KAg3HfSe4 in P-43m by DD-r2SCANH => computed electronic band gap 2.77 eV
2H-Ge, -2% uniaxial strain along [1-100] by HSE06 => computed minimum direct band gap 0.331 eV
ZrSnTe4 in I-4 by LDA (remark: doubtful: it includes the strain energy of another functional's geometry) => heat of formation -0.16 eV per atom
Mg2PbSiSb4 in I-4 by r2SCAN => lowest zone-centre optic mode frequency (negative when imaginary) 42.65 1/cm
MgZn5Se2Te4 in P3m1 by PBEsol => C13 29.81 GPa, C33 96.08 GPa, C44 17.11 GPa, VRH Poisson's ratio 0.315, polycrystalline P-wave velocity 3.891 km/s, transverse wave speed c_T in a polycrystalline solid 2.023 km/s
Au3AgNi2 in P4/mmm by PBEsol+SOC => density of states within about 0.2 eV of the Fermi energy 1.130 states/eV per atom, maximum local spin moment 0.057 Bohr magnetons, largest magnitude of the atomic orbital moment μ_L 0.005 Bohr magnetons
GaAl3BAs5 in R3m, -1.5% biaxial strain in the (0001) plane by HSE06 => lattice parameter along the a axis 3.839 Å, lattice parameter c 48.50 Å, density 4.314 g/cm³, average nearest-neighbour interatomic distance 2.323 Å, shortest As–X distance (X in the first shell) 2.075 Å, longest As bond length in the first coordination shell 2.470 Å
AgIrS2 in R-3m by LC-ωPBE => cell volume per atom 18.8 Å³/atom
Ti in P6/mmm by HSE06 => cell volume per atom 16.9 Å³/atom [lab value: Ti (P63/mmc): volume = 17.66 Å³/atom (diffraction)]
Nb2Ga in P-62m by HSE06 => computed electronic band gap 0.00 eV
HgCuSe2 in P3m1 by HSE06 => cell volume per atom 24.5 Å³/atom
ordered Cd0.75Zn0.25S0.75Te0.25 in P3m1, +3% biaxial strain in the (0001) plane, other dimensions held by PBEsol (remark: without LO-TO splitting) => top zone-centre optical mode 299 1/cm